Compound  Symmetry  System  Method  Remark  Result  measured
cubic Li$_4$Zn$_4$Sb$_3$P  P$\bar{4}$3m  -  GGA-PBEsol  -  computed energy band gap 0.4 eV  -
Ru  -  (10-10) film, about 12 Å thick, with Ni for the outermost Ru  r²SCAN  -  work function 5.0 eV  -
trigonal ZrSeTe  P$\bar{3}$m1  2D slab, number of layers: 1  LDA  -  cleavage energy 0.2 J m-2  -
zincblende AlN  -  (110) surface plane, film thickness 9.3 Å  HSE06@PBE  -  computed energy band gap 3.9 eV  bulk AlN (zincblende, F-43m): band gap = 5.34 eV
orthorhombic FeSb$_2$  Pnnm  -  GGA-PBEsol  -  electronic density of states near the Fermi level (within about 0.2 eV) 0.502 states/eV per atom  -
hexagonal ordered Si$_{0.5}$Sn$_{0.5}$  P$\bar{6}$m2  -  GGA-PBEsol  -  computed energy band gap 0.0 eV  -
ScIn2GaN4  P3m1  neutral In-on-Ga antisite, 32-atom cell, from the pure elements  GGA-PBEsol  -  formation energy 0.7 eV  -
D023 ZrAl$_3$  -  -  r²SCAN  -  a-axis length 3.998 Å; c-axis lattice parameter 17.22 Å; mass density 4.155 g/cm3; avg. NN distance r$_{NN}$ 2.828 Å; shortest interatomic distance 2.827 Å  a = 3.999, c = 17.283 Å, density = 4.1 g/cm³ (tetragonal)
Al2PAs  R3m  neutral As vacancy, 28-atom cell  HSE06+D3(BJ)  -  computed widest gap in the density of states around E$_F$ 1.410 eV; computed electronic gap between occupied and empty levels 0.400 eV; largest local spin magnetic moment μ$_{spin}$ 0.140 Bohr magnetons  -
orthorhombic MgSiN2  Pna21  Ga substituting for Si, 1 in 8  r²SCAN  -  total spin moment per cell 0.999 Bohr magnetons; largest local spin magnetic moment μ$_{spin}$ 0.118 Bohr magnetons  -
rhombohedral ordered PbS$_{0.75}$Se$_{0.25}$  R$\bar{3}$m  -  HSE06  -  computed energy band gap 1.0 eV  -
GeS$_2$-II  -  (110) surface plane, film thickness 5.9 Å  GGA-PBEsol  -  ionization energy 6.6 eV  -
C14 Laves phase ZrRu$_2$  -  (10$\bar{1}$0) surface plane, film thickness 8.9 Å  GGA-PBE  -  electronic density of states near the Fermi level (within about 0.2 eV) 1.416 states/eV per atom  -
InSe  R3m  sheet, 3 layers  LDA  -  electron affinity 5.0 eV  InSe (layered, R3m): electron affinity = 4.45 eV (few layers)
Ga2AlInO6  R3  Si substituting for Ga (site 2 of 2), 1 in 8  GGA-PBE  -  computed widest gap in the density of states around E$_F$ 2.552 eV; computed electronic gap between occupied and empty levels 0.000 eV  -
triclinic ordered Sn$_{0.0625}$Ge$_{0.3125}$Si$_{0.625}$  P1  -  AM05  doubtful  average electron effective mass 0.23 m₀  -